Computed values

Within PET-MAD-S 1.6 (machine-learned potential), O3-NaRhO2 is found to have a cell volume per atom of 11 Å3/atom. When it is measured, the volume is 10.75 Å³/atom (diffraction).
Ta2Mo2CN (I-4m2) was studied in r2SCAN, where its C33 equals 450.5 GPa, its C44 equals 135.0 GPa, its orientationally averaged unscreened plasma frequency equals 4.448 eV, its in-plane Drude plasma frequency equals 4.391 eV, its Drude ħω_p (c-axis component) equals 4.561 eV and its (ρλ)_avg over directions equals 12.00 10⁻¹⁶ Ω m².
ScCuS2 (P3m1) was studied in LDA, where its hole effective mass (harmonic mean over directions) equals 0.364 m₀.
rocksalt boron phosphide was studied in r2SCAN, where its volumetric mass density equals 3.438 g/cm3, its mean nearest-neighbour (NN) spacing equals 2.161 Å, its a-axis length equals 4.322 Å and its d_min(B–any atom) equals 2.161 Å. When BP (sphalerite, F-43m) is measured, the density is 2.97 g/cm³ (theoretical (X-ray) density).